beta-Si3N4 / SevenNet-0 (machine-learned potential) / volume per atom: 10.6 Å³ per atom; vs observed: volume 10.40 Å³/atom (295 K, diffraction)
zinc-blende ScN / WC / volume per atom: 14.3 Å³ per atom; vs observed: ScN (Fm-3m): volume 10.94 Å³/atom (diffraction)
ScAlB2N4 (Pm) / AM05 / volume per atom: 8.8 Å³ per atom
hcp Li (P6_3/mmc) / MEAM (force field) / volume per atom: 21.3 Å³ per atom; vs observed: volume 21.34 Å³/atom (78 K, diffraction)
chalcopyrite CuAlS2 / PBE+D3(BJ) / volume per atom: 18.2 Å³ per atom; vs observed: volume 18.38 Å³/atom (diffraction)
Zr2GeSiO8 (I-4) / SevenNet-l3i5 (machine-learned potential) / volume per atom: 10.5 Å³ per atom
W2S3Se (Pmc2_1) / PBE+D3(BJ) / volume per atom: 18.0 Å³ per atom
K5SrCaP3 (I-4m2) / MACE-MPA-0+D3(BJ) (machine-learned potential) / volume per atom: 30.3 Å³ per atom
Se2S (C2) / PET-OMat-S+D3(BJ) (machine-learned potential) / volume per atom: 24.4 Å³ per atom
wilkmanite (Ni3Se4) (C2/m) / SevenNet-l3i5 (machine-learned potential) / volume per atom: 16.8 Å³ per atom; vs observed: volume 16.79 Å³/atom (diffraction)
hcp Cu / EAM (force field) / volume per atom: 11.8 Å³ per atom; vs observed: Cu (Fm-3m): volume 11.81 Å³/atom (diffraction)
Pt6NiPdSi8 (Cm) / PET-OMat-S (machine-learned potential) / volume per atom: 14.9 Å³ per atom
hcp La (P63/mmc) / GGA-PBEsol / volume per atom: 34.8 Å³ per atom; vs observed: La (Fm-3m): volume 37.13 Å³/atom (diffraction)
Zr3Ti (Imm2) / GGA-PBE / volume per atom: 21.9 Å³ per atom
Au-Ga-Al compound AuGaAl (P4mm) / MACE-MPA-0 (machine-learned potential) / volume per atom: 18.7 Å³ per atom
Be2Zn4TeS2Se3 (Cm) / GGA-PBEsol / volume per atom: 20.3 Å³ per atom